First-principles data

CaNiCuSi2 in I-4m2 was studied in LDA, where its atomic volume equals 14.9 A^3/atom. Within MACE-MPA-0 (machine-learned potential), ordered Sn0.5Ge0.5Te in P4/mmm is found to have an atomic volume of 29.9 A^3/atom. Within PBEsol, Rb2SnTeO6 in R3 is found to have an elastic stiffness constant C33 of 71.04 GPa, an elastic stiffness constant C44 of 24.01 GPa, a VRH Poisson's ratio of 0.288, a polycrystalline longitudinal sound velocity of 4.479 km/s, a transverse elastic wave velocity in the polycrystal of 2.446 km/s and an elastic Debye temperature θD of 317.9 K. Within r²SCAN, HfGeS2 in R-3m (on the lattice of HfSnS2) is found to have a product of resistivity and electron mean free path in the ab plane of 12.21 10⁻¹⁶ Ω m² and a product of resistivity and electron mean free path along the c direction of 25.50 10⁻¹⁶ Ω m². Within rVV10, alpha-As2Te3 in C2/m (remark: without LO-TO splitting) is found to have a highest-frequency Γ mode without LO–TO splitting of 181 cm^-1. In experiments on it, the highest zone-centre phonon is 200 cm⁻¹ (alpha, monoclinic, powder, 300 K, Raman spectroscopy). ZrMoS4 in Pmmn (+3.6% uniaxial strain along [100], other dimensions held) was studied in r2SCAN+D3(BJ), where its density of electronic states g(E) within roughly 0.4 eV on either side of the Fermi level equals 0.565 states/eV per atom, its strain energy equals 13.28 meV/atom and its tension-positive uniaxial stress equals 5.478 GPa. Within PET-OMat-S (machine-learned potential), Cu2HfAs2 in P-3m1 is found to have an elastic stiffness constant C44 of 31.25 GPa, a VRH Poisson's ratio of 0.343, a polycrystalline longitudinal sound velocity of 4.360 km/s, a transverse elastic wave velocity in the polycrystal of 2.129 km/s and an elastic Debye temperature θD of 275.6 K. Within r2SCAN+SOC, gamma-TaNO (+2.4% biaxial strain in the (100) plane) is found to have an atomic volume of 13.7 A^3/atom. In the lab, unstrained TaNO (C2/m) shows a volume of 13.51 Å³/atom (diffraction).